Sc4RuCu2Ga (R-3m) by r2SCAN => density of states within about 0.4 eV of the Fermi level 0.551 states/eV per atom
orthorhombic TiCoSi (Pnma) by rSCAN => density of states within about 0.4 eV of the Fermi level 0.720 states/eV per atom
ZrGaSn2 (I4/mmm) by PBEsol => density of states within about 0.4 eV of the Fermi level 0.631 states/eV per atom
tetragonal Li4Ag (I4/m) by LDA => density of states within about 0.4 eV of the Fermi level 0.386 states/eV per atom
hexagonal close-packed Ni by PBEsol => density of states within about 0.4 eV of the Fermi level 1.650 states/eV per atom, spin polarisation near the Fermi level -70.58 %, largest spin moment on one atom 0.644 μB [experimental value: Ni (Fm-3m): ordered moment = 0.6 μB (for Ni, reduced to saturation at 0 K)]
tetragonal TaNb2Si2 (P4/mbm) by PBEsol => density of states within about 0.4 eV of the Fermi level 0.555 states/eV per atom
tetragonal Zr4CoPt (I422) by vdW-DF2 => density of states within about 0.4 eV of the Fermi level 1.268 states/eV per atom
Ti2GaGe (P63/mmc) by MS2 => density of states within about 0.4 eV of the Fermi level 0.595 states/eV per atom
trigonal TaNbPt2Se6Te2 (P3m1), 1 + 1 superlattice by LAK => density of states within about 0.4 eV of the Fermi level 0.326 states/eV per atom
orthorhombic ordered YSi0.5Ge0.5 (Amm2), 3 + 3 superlattice by PBEsol => density of states within about 0.4 eV of the Fermi level 0.513 states/eV per atom
tetragonal MoIr2Ga (P4/mmm) by LAK => density of states within about 0.4 eV of the Fermi level 0.370 states/eV per atom
tetragonal Mo2CoNi (I4/mmm) by SCAN+rVV10 => density of states within about 0.4 eV of the Fermi level 0.646 states/eV per atom, spin polarisation near the Fermi level 27.74 %, largest spin moment on one atom 1.315 μB
ZrTiTa2V4Ge4 (Pmm2), 2 + 2 superlattice by LDA => density of states within about 0.4 eV of the Fermi level 0.536 states/eV per atom
orthorhombic VPdPt (Pmmn), 2 + 2 superlattice by LDA => density of states within about 0.4 eV of the Fermi level 0.748 states/eV per atom
trigonal Zr6CN2 (P-31m) by HSE06 => density of states within about 0.4 eV of the Fermi level 0.608 states/eV per atom
trigonal AgPtB (P-3m1), 4 + 4 superlattice by PBEsol => density of states within about 0.4 eV of the Fermi level 0.388 states/eV per atom